DFT results

| Formula | Space group | System | Functional | Result | experimental value |
|---|---|---|---|---|---|
| cubic TiNbZn6 | Fm-3m | - | r²SCAN | atomic volume 14.8 A^3/atom | - |
| Cd3SbI3 | Amm2 | start: r²SCAN | GW (G0W0 from r²SCAN) | calculated energy gap 1.74 eV | - |
| cubic thorium(IV) oxide | - | - | r²SCAN+U | atomic volume 14.7 A^3/atom | volume 14.57 Å³/atom (diffraction) |
| orthorhombic CsUSbO6 | Imma | - | r²SCAN | atomic volume 17.3 A^3/atom | - |